Calculated properties

| Formula | Space group | Case | Method | Remark | Result | lab value |
|---|---|---|---|---|---|---|
| monoclinic YGa2AlN4 | Pm | - | LDA | - | Y-site bond length averaged over the 4 nearest neighbours 2.176 Å | - |
| orthorhombic ordered Sn0.125Si0.375Ge0.5 | Pmm2 | - | PET-OMat-S (machine-learned potential) | - | average volume per atom 24 Å³ per atom | - |
| cubic TiO2 | Pa-3 | at the lattice parameters of SnO2 | HSE06 | - | calculated E_gap 2.5 eV | unstrained TiO2 (anatase, I41/amd): band gap 3.26 eV |
| cubic SrTiO3 | Pm-3m | +2.4% uniaxial strain along [111] | PET-OMat-S (machine-learned potential) | - | total energy per atom referenced to zero strain 5.746 meV atom⁻¹; uniaxial stress (tension positive) 6.176 GPa | - |
| cubic CdS | F-43m | - | MS2 | doubtful: it includes the strain energy of another functional's geometry | enthalpy of formation -0.6 eV atom⁻¹ | formation enthalpy -147.6 kJ/mol (powder, 298 K, oxide melt drop solution calorimetry) |
| orthorhombic ZrTaAl4 | Imma | - | PBE | - | mass per unit volume 6.139 g/cm^3; average distance from each atom to its closest neighbor 2.783 Å; lattice parameter along the a axis 4.044 Å; b lattice parameter 4.064 Å; unit-cell parameter c 25.02 Å; Zr-site bond length averaged over the 12 nearest neighbours 2.950 Å | - |
| L12 MgAg3 | - | biaxial ε∥ = +1%, (001) plane | EAM (force field) | - | total energy per atom referenced to zero strain 0.462 meV atom⁻¹; ⟨σ∥⟩ (tension positive) 0.383 GPa | - |
| tetragonal ordered SrZr0.5Hf0.5O3 | I4/m | - | PBEsol | - | average volume per atom 14 Å³ per atom | - |
| WMoS2Se2 | P3m1 | +0.75% biaxial strain in the (0001) plane | GFN1-xTB (tight binding) | - | average volume per atom 19 Å³ per atom | - |
| tetragonal SnWO5 | I4mm | - | PET-OMat-S (machine-learned potential) | without LO-TO splitting | maximum zone-center phonon frequency (no LO-TO splitting) 983 cm⁻¹ | - |
| RuCuAl2 | P4/mmm | - | r2SCAN | - | density of electronic states g(E) within roughly 0.2 eV on either side of the Fermi level 0.280 states/eV per atom; mean carrier speed at the Fermi energy 6.971 10⁵ m/s | - |
| monoclinic YTaO4 | P2_1/c | - | SevenNet-l3i5 (machine-learned potential) | - | enthalpy of formation -3.2 eV atom⁻¹ | YTaO4 (M' monoclinic, P2/c): formation enthalpy -2067 kJ/mol (powder, 298 K, oxide melt solution calorimetry with literature oxide enthalpies) |
| smithsonite (ZnCO3) | R-3c | - | PBE | - | calculated smallest direct gap 4.488 eV | - |
| tetragonal CrMn2ScN | P4/mmm | - | LDA | - | average volume per atom 11 Å³ per atom | - |
| orthorhombic CrO3 | Ama2 | ε_[100] = +1%, uniaxial | PBE+D3(BJ) | - | average volume per atom 15 Å³ per atom | unstrained CrO3 (Ama2): volume 14.71 Å³/atom (diffraction) |
| calcite-type VBO3 | - | ferromagnetic (0001) planes stacked antiferromagnetically | PBE | - | average volume per atom 9 Å³ per atom | VBO3 (R-3c): volume 8.64 Å³/atom (diffraction) |
| 3R-CaSi2 | - | - | PBEsol | - | density of electronic states g(E) within roughly 0.2 eV on either side of the Fermi level 0.250 states/eV per atom; mean carrier speed at the Fermi energy 4.101 10⁵ m/s | - |
| monoclinic CSi2 | C2/m | - | MACE-MPA-0 (machine-learned potential) | - | average volume per atom 13 Å³ per atom | - |
| ZnSiN2 | Ima2 | - | LDA | - | average volume per atom 12 Å³ per atom | - |
| L10 NiFe | - | - | LDA | - | density of electronic states g(E) within roughly 0.2 eV on either side of the Fermi level 0.593 states/eV per atom; mean carrier speed at the Fermi energy 4.783 10⁵ m/s; spin polarization near EF -37.79 %; maximum spin magnetic moment on a single atom 2.644 μ_B | Fe0.5Ni0.5 (alloy, Fm-3m): ordered moment 2.54 μB (single crystal, for Fe, 300 K, disordered, neutron scattering) |
| beta-Ag2Te | P2_1/c | biaxial ε∥ = -3%, (010) plane | PBEsol | - | average volume per atom 21 Å³ per atom | unstrained Ag2Te (P21/c): volume 22.56 Å³/atom (297 K, diffraction) |
| MnTiO3-II | - | biaxial ε∥ = -0.75%, (0001) plane | rigid-ion Morse (force field) | - | average volume per atom 11 Å³ per atom | unstrained MnTiO3 (R-3): volume 10.89 Å³/atom (diffraction) |
| trigonal MnCoSeTe | P3m1 | ε_[0001] = +1.5%, uniaxial | PBEsol | - | magnetization M 0.8 μB per atom | - |
| rhombohedral NaGaSTe | R3m | - | PBEsol | doubtful | mh* (harmonic average over directions) 0.475 m_e | - |
| K3MoF6 | Fm-3m | at 15 GPa | vdW-DF-cx | - | magnetization M 0.3 μB per atom | - |
| tetragonal Y2PtZn | P4/mmm | biaxial ε∥ = +0.5%, (001) plane | SevenNet-l3i5 (machine-learned potential) | without LO-TO splitting | maximum zone-center phonon frequency (no LO-TO splitting) 175 cm⁻¹ | - |
| cubic NbWMo2 | Fm-3m | - | rSCAN | - | average volume per atom 16 Å³ per atom | - |
| Co2PtNi5 | P4/mmm | - | PBEsol | - | density of electronic states g(E) within roughly 0.2 eV on either side of the Fermi level 1.436 states/eV per atom; spin polarization near EF -76.38 %; maximum spin magnetic moment on a single atom 1.739 μ_B | - |
| hexagonal-diamond Ge | P63/mmc | -1% uniaxial strain along [11-20] | PBEsol | without LO-TO splitting | maximum zone-center phonon frequency (no LO-TO splitting) 293 cm⁻¹ | unstrained Ge (4-layer polytype, P63/mmc): highest zone-centre phonon 299 cm⁻¹ (powder, Raman) |
| monoclinic GaAl2N3 | Cm | biaxial ε∥ = +1.5%, (010) plane | PET-OMAD-S (machine-learned potential) | - | total energy per atom referenced to zero strain 5.676 meV atom⁻¹; ⟨σ∥⟩ (tension positive) 5.598 GPa | - |
| W2SSe3 | - | sheet | PBEsol | doubtful | electron affinity 3.5 eV | - |
| ordered Hf0.75Zr0.25Se2 | - | two-dimensional crystal, uniaxial strain εxx = +3%, x ∥ shortest lattice vector | HSE03 | - | ionization potential 6.0 eV | - |